{"formula": "ScZn₃GaS₆", "sg": "R3m", "xc": "DFT-PBEsol", "elastic stiffness c44 [GPa]": 23.29, "ν_VRH": 0.326, "polycrystalline longitudinal sound velocity [km/s]": 5.311, "S-wave velocity of the polycrystalline material [km/s]": 2.697, "θD from elastic constants [K]": 332.7}
{"formula": "defect chalcopyrite cadmium selenogallate", "experimental value": "volume = 25.28 Å³/atom (diffraction)", "xc": "DFT (LDA)", "volume per atom [Å^3/atom]": 24.6}
{"formula": "Pb2ScNbO6", "sg": "P4/mmm", "xc": "LDA+SOC", "remark": "doubtful", "me* [m₀]": 0.43}
{"formula": "Re2CoGa", "sg": "F-43m", "xc": "DFT-r2SCAN", "volume per atom [Å^3/atom]": 13.7}
{"formula": "ordered Ga₀.₂₅Al₀.₇₅As", "sg": "P3m1", "case": "lattice fixed to that of InAl₃As₄", "xc": "PET-OMAD-S (machine-learned potential)", "lowest zone-center optical phonon frequency (negative if imaginary) [1/cm]": 52.22}
{"formula": "barium cuprate", "sg": "P4/mmm", "xc": "PBEsol+D4", "E_form [eV/atom]": -1.70}
{"formula": "RbLiCdO2", "sg": "C2/m", "xc": "r²SCAN+D3(BJ)-ATM", "average high-frequency dielectric constant": 3.534, "direction-averaged n(0)": 1.880}
{"formula": "CoPdCu₂In", "sg": "P3m1", "xc": "PBEsol+DMFT", "remark": "not the ground state", "largest local d moment surviving at long times in the paramagnet [μB]": 1.563, "largest instantaneous d-shell moment m_inst [μB]": 1.814}
{"formula": "HgRh2NiC", "sg": "P4/mmm", "xc": "DFT-HSE06", "bulk modulus B0 [GPa]": 228}
{"formula": "Mg3O2Se", "sg": "Cc", "xc": "DFT-r2SCAN", "me* [m₀]": 0.26}
{"formula": "BaSrZn", "sg": "F4̄3m", "xc": "HISS", "volume per atom [Å^3/atom]": 45.2}
{"formula": "ScInN2", "sg": "Pmn21", "xc": "DFT-PBEsol", "me* [m₀]": 0.34}
{"formula": "BeMg₂CdTe₄", "sg": "Cm", "xc": "DFT-PBEsol", "static dielectric constant ε0": 9.3}
{"formula": "zinc-blende aluminum monophosphide", "case": "uniaxial strain ε = +1% along [110]", "experimental value": "unstrained AlP (F-43m): band gap = 2.43 eV", "xc": "rSCAN", "calculated band gap [eV]": 1.86}
{"formula": "In₃GaPSb₃", "sg": "Pm", "case": "strained +3% in shear between [001] and [010]", "xc": "r²SCAN+D4", "calculated band gap [eV]": 0.00}
{"formula": "MgZnS2", "sg": "P-4m2", "case": "+1% biaxial strain in the (001) plane", "xc": "DFT-PBEsol", "lowest zone-center optical phonon frequency (negative if imaginary) [1/cm]": 101.5, "average high-frequency dielectric constant": 5.052, "direction-averaged n(0)": 2.248, "birefringence (ne − no)": -0.044}
{"formula": "dimanganese phosphide", "sg": "I4/mcm", "case": "strained +3.6% in shear between [001] and [110]", "xc": "DFT-r2SCAN", "remark": "without LO-TO splitting", "highest phonon wavenumber at q = 0 (without LO–TO splitting) [1/cm]": 506}
{"formula": "Ag₄TiS₄", "sg": "I4̄2m", "xc": "PET-OMAD-S+D3(BJ) (machine-learned potential)", "volume per atom [Å^3/atom]": 20.1}
{"formula": "InAlB₂N₄", "sg": "Pm", "case": "lattice fixed to that of GaAlB₂N₄", "xc": "DFT-r2SCAN", "calculated band gap [eV]": 3.16}
{"formula": "Cd₃HgBe₂Te₆", "sg": "P3m1", "xc": "SevenNet-0+D3(BJ) (machine-learned potential)", "GH [GPa]": 10.57, "VRH-averaged elastic modulus E [GPa]": 29.48, "elastic stiffness c11 [GPa]": 59.90, "elastic stiffness c12 [GPa]": 36.93, "elastic stiffness c13 [GPa]": 36.41, "elastic stiffness c33 [GPa]": 86.95}
{"formula": "Al₄NAs₃", "sg": "Amm2", "case": "+3% equibiaxial strain in (010)", "xc": "PET-OMAD-S (machine-learned potential)", "strain energy per atom [meV atom⁻¹]": 15.80, "mean biaxial stress (tension positive) [GPa]": 4.235}
{"formula": "LaGaOTe₂", "sg": "Pca2₁", "xc": "DFT-r2SCAN", "volume per atom [Å^3/atom]": 25.6}
{"formula": "ZrPdIn₅", "sg": "P4/mmm", "xc": "DFT-PBEsol", "remark": "without LO-TO splitting", "highest phonon wavenumber at q = 0 (without LO–TO splitting) [1/cm]": 186}
{"formula": "GaPbIO₆", "sg": "P312", "case": "(0001)-plane biaxial strain: +1%, cell clamped out of plane", "xc": "DFT-r2SCAN", "strain energy per atom [meV atom⁻¹]": 2.776, "mean biaxial stress (tension positive) [GPa]": 3.143}